First-principles data

- HfTiAsB (P63mc): PBEsol elastic constant C33 279.1 GPa, elastic constant C44 142.7 GPa, Poisson's ratio (Hill average) 0.257, longitudinal speed of sound in a polycrystal 5.655 km/s, transverse speed of sound in a polycrystal 3.236 km/s, elastic Debye temperature 433.1 K
- Y6FeAs2 (P-62m): LDA elastic constant C33 110.0 GPa, elastic constant C44 50.50 GPa, largest spin moment on one atom 0.000 μB, Poisson's ratio (Hill average) 0.289, longitudinal speed of sound in a polycrystal 4.538 km/s, transverse speed of sound in a polycrystal 2.471 km/s
- Au4Pb (I4/m): PBEsol elastic constant C33 133.9 GPa, elastic constant C44 55.68 GPa, Poisson's ratio (Hill average) 0.411, longitudinal speed of sound in a polycrystal 2.940 km/s, transverse speed of sound in a polycrystal 1.141 km/s, elastic Debye temperature 143.3 K
- ordered BaMg0.75Zn0.25 (P4/mmm): HSE06 elastic constant C33 27.96 GPa, elastic constant C44 17.22 GPa, Poisson's ratio (Hill average) 0.198, longitudinal speed of sound in a polycrystal 3.096 km/s, transverse speed of sound in a polycrystal 1.900 km/s, elastic Debye temperature 182.1 K
- W3ZrS8 (P-6m2): LDA elastic constant C33 75.30 GPa, elastic constant C44 17.20 GPa, Poisson's ratio (Hill average) 0.258
- HgZnTe2 (P63mc): r2SCAN elastic constant C33 83.36 GPa, elastic constant C44 16.05 GPa, Poisson's ratio (Hill average) 0.317, longitudinal speed of sound in a polycrystal 3.162 km/s, transverse speed of sound in a polycrystal 1.637 km/s, elastic Debye temperature 172.2 K
- K2AgF3 (P-3m1): PBEsol elastic constant C33 55.17 GPa, elastic constant C44 6.65 GPa, Poisson's ratio (Hill average) 0.429, longitudinal speed of sound in a polycrystal 3.683 km/s, transverse speed of sound in a polycrystal 1.297 km/s, elastic Debye temperature 170.5 K
- Hg2BeTe3 (I4/mmm): PBEsol elastic constant C33 94.37 GPa, elastic constant C44 16.31 GPa, Poisson's ratio (Hill average) 0.336, longitudinal speed of sound in a polycrystal 3.171 km/s, transverse speed of sound in a polycrystal 1.578 km/s, elastic Debye temperature 181.1 K
- K2ScH5 (P4/mmm), lattice parameters set to K2AlH5 values: PBEsol elastic constant C33 118.6 GPa, elastic constant C44 16.45 GPa, Poisson's ratio (Hill average) 0.302, longitudinal speed of sound in a polycrystal 5.524 km/s, transverse speed of sound in a polycrystal 2.943 km/s, elastic Debye temperature 397.4 K
- Zr2Sn (P4/nmm), lattice parameters set to Zr2Ge values: PBEsol elastic constant C33 342.2 GPa, elastic constant C44 52.22 GPa, Poisson's ratio (Hill average) 0.392
- Ti6CO2 (P-31m): PBEsol elastic constant C33 343.5 GPa, elastic constant C44 67.57 GPa, Poisson's ratio (Hill average) 0.314, longitudinal speed of sound in a polycrystal 7.870 km/s, transverse speed of sound in a polycrystal 4.101 km/s, elastic Debye temperature 595.2 K
- ordered Mg0.5Cd0.5Se (P-3m1): r2SCAN elastic constant C33 136.1 GPa, elastic constant C44 14.11 GPa, Poisson's ratio (Hill average) 0.347, longitudinal speed of sound in a polycrystal 4.192 km/s, transverse speed of sound in a polycrystal 2.030 km/s, elastic Debye temperature 242.6 K
- Y2MnPt3Si4 (P-4m2): HSE06 elastic constant C33 239.8 GPa, elastic constant C44 73.13 GPa, Poisson's ratio (Hill average) 0.315, longitudinal speed of sound in a polycrystal 5.267 km/s, transverse speed of sound in a polycrystal 2.737 km/s, elastic Debye temperature 357.8 K
- Mo4AlGeC2 (P-6m2): HSE06 elastic constant C33 375.8 GPa, elastic constant C44 121.9 GPa, Poisson's ratio (Hill average) 0.284, longitudinal speed of sound in a polycrystal 6.784 km/s, transverse speed of sound in a polycrystal 3.725 km/s, elastic Debye temperature 524.8 K
- SrCd2P2 (P-3m1): PBEsol elastic constant C33 96.73 GPa, elastic constant C44 33.00 GPa, Poisson's ratio (Hill average) 0.247, longitudinal speed of sound in a polycrystal 4.528 km/s, transverse speed of sound in a polycrystal 2.624 km/s, elastic Debye temperature 304.1 K
- CO2 (P42/mnm): rev-vdW-DF2 elastic constant C33 12.97 GPa, elastic constant C44 8.02 GPa, Poisson's ratio (Hill average) 0.305; vs measured: CO2 (Pa-3): Poisson's ratio = 0.26 (80 K)
- TaNb2W4Ru (R-3m): PBEsol elastic constant C33 433.4 GPa, elastic constant C44 121.9 GPa, Poisson's ratio (Hill average) 0.312, longitudinal speed of sound in a polycrystal 5.224 km/s, transverse speed of sound in a polycrystal 2.730 km/s, elastic Debye temperature 360.6 K
- RbLiCdSe2 (I-4m2): PBEsol elastic constant C33 38.00 GPa, elastic constant C44 8.41 GPa, Poisson's ratio (Hill average) 0.273, longitudinal speed of sound in a polycrystal 3.012 km/s, transverse speed of sound in a polycrystal 1.684 km/s, elastic Debye temperature 188.0 K
- Na2LaYS4 (I-4m2): PBEsol elastic constant C33 63.74 GPa, elastic constant C44 23.72 GPa, Poisson's ratio (Hill average) 0.258, longitudinal speed of sound in a polycrystal 5.056 km/s, transverse speed of sound in a polycrystal 2.889 km/s, elastic Debye temperature 334.9 K
- MoN (P63/mmc): r2SCAN elastic constant C33 768.5 GPa, elastic constant C44 228.8 GPa, Poisson's ratio (Hill average) 0.253, longitudinal speed of sound in a polycrystal 8.539 km/s, transverse speed of sound in a polycrystal 4.909 km/s, elastic Debye temperature 752.7 K
- CaCoCuSi2 (I-4m2): HSE06 (remark: doubtful: a missing or small moment may come from starting with too little spin, or none) elastic constant C33 186.9 GPa, elastic constant C44 70.70 GPa
- CaYPTe (R3m): SG4 elastic constant C33 98.78 GPa, elastic constant C44 47.00 GPa, Poisson's ratio (Hill average) 0.230, longitudinal speed of sound in a polycrystal 4.978 km/s, transverse speed of sound in a polycrystal 2.947 km/s, elastic Debye temperature 327.1 K
- Cu2ScInO4 (R-3m): r2SCAN elastic constant C33 373.2 GPa, elastic constant C44 19.91 GPa, Poisson's ratio (Hill average) 0.361, longitudinal speed of sound in a polycrystal 6.082 km/s, transverse speed of sound in a polycrystal 2.833 km/s, elastic Debye temperature 402.1 K
- Sr2SeI2 (R-3m), lattice parameters set to Sr2TeI2 values: PBEsol+D3(BJ) elastic constant C33 14.63 GPa, elastic constant C44 5.82 GPa, Poisson's ratio (Hill average) 0.206
- V2MoTiN4 (P-6m2), lattice parameters set to V2MoCrN4 values: HSE06 elastic constant C33 960.5 GPa, elastic constant C44 295.9 GPa, Poisson's ratio (Hill average) 0.259, longitudinal speed of sound in a polycrystal 10.28 km/s, transverse speed of sound in a polycrystal 5.862 km/s, elastic Debye temperature 947.1 K
- CdIn2O4 (R3m): HSE06 elastic constant C33 230.6 GPa, elastic constant C44 43.26 GPa, Poisson's ratio (Hill average) 0.347, longitudinal speed of sound in a polycrystal 5.563 km/s, transverse speed of sound in a polycrystal 2.694 km/s, elastic Debye temperature 375.4 K
- HfZrAl (P63/mmc): HSE06 elastic constant C33 202.7 GPa, elastic constant C44 72.26 GPa, Poisson's ratio (Hill average) 0.264, longitudinal speed of sound in a polycrystal 4.929 km/s, transverse speed of sound in a polycrystal 2.793 km/s, elastic Debye temperature 339.4 K
- K5AuP2 (R-3m): PBEsol elastic constant C33 56.07 GPa, elastic constant C44 4.88 GPa, Poisson's ratio (Hill average) 0.318, longitudinal speed of sound in a polycrystal 3.262 km/s, transverse speed of sound in a polycrystal 1.687 km/s, elastic Debye temperature 182.1 K
- CePdAs2 (P4/nmm): PBEsol elastic constant C33 154.2 GPa, elastic constant C44 57.28 GPa, Poisson's ratio (Hill average) 0.291, longitudinal speed of sound in a polycrystal 4.556 km/s, transverse speed of sound in a polycrystal 2.474 km/s, elastic Debye temperature 306.2 K
- Nb4W2RhCu (R-3m): PBEsol elastic constant C33 355.0 GPa, elastic constant C44 60.97 GPa, Poisson's ratio (Hill average) 0.358, longitudinal speed of sound in a polycrystal 5.220 km/s, transverse speed of sound in a polycrystal 2.454 km/s, elastic Debye temperature 326.8 K
- Hf3Pd5 (P4/mmm): BEEF-vdW elastic constant C33 238.6 GPa, elastic constant C44 52.88 GPa, Poisson's ratio (Hill average) 0.347, longitudinal speed of sound in a polycrystal 4.191 km/s, transverse speed of sound in a polycrystal 2.031 km/s, elastic Debye temperature 260.8 K
- HgB2C8N8 (P-3m1), lattice parameters set to ZnB2C8N8 values: rev-vdW-DF2 elastic constant C33 48.91 GPa, elastic constant C44 9.16 GPa, Poisson's ratio (Hill average) 0.416